Simulation summary

Within hybrid DFT (HSE06), antiperovskite Sc₃InN (Pm3̄m) (remark: without LO-TO splitting) is found to have a highest phonon wavenumber at q = 0 (without LO–TO splitting) of 478 cm^-1. Within DFT (PBEsol), tetragonal Nb₅In (P4/mmm) is found to have a bulk resistivity at room temperature of 25.1 μΩ·cm. tetragonal HfTiZnIn (P4mm) was studied in HSE03, where its lowest zone-center optical phonon frequency (negative if imaginary) equals 95.67 cm^-1. Within DFT (r2SCAN), tetragonal RuPtGa₂ (P4/mmm) is found to have a N(E) within ~0.2 eV of E_F of 0.256 states/eV per atom, an average Fermi velocity of 5.981 10⁵ m/s, an intraband plasma frequency ω_p (isotropic average) of 4.948 eV, an ω_p (basal plane) of 4.838 eV, a c-axis unscreened plasma energy of 5.161 eV and an orientation-averaged ρλ product of 15.89 10⁻¹⁶ Ω m². In2BrCl (Pm) was studied in DFT (r2SCAN), where its highest Γ-point phonon frequency of the simulation cell equals 130.5 cm^-1 and its enthalpy of mixing ΔH_mix from the Cmcm end members InCl and InBr equals 6.892 meV per atom. Within r2SCAN+rVV10, BaSrGa2Si2 (Pmm2) is found to have a N(E) within ~0.4 eV of E_F of 0.378 states/eV per atom. gray elemental selenium (ε_biax = -1.5% in the (101̄0) plane) was studied in r2SCAN+D4, where its mean atomic volume equals 27.4 Å³/atom. In experiments on unstrained Se (P3121), the volume is 26.10 Å³/atom (diffraction). Within BEEF-vdW, tetragonal V₄CrFe (P4/mmm) is found to have a lowest zone-center optical phonon frequency (negative if imaginary) of 118.8 cm^-1.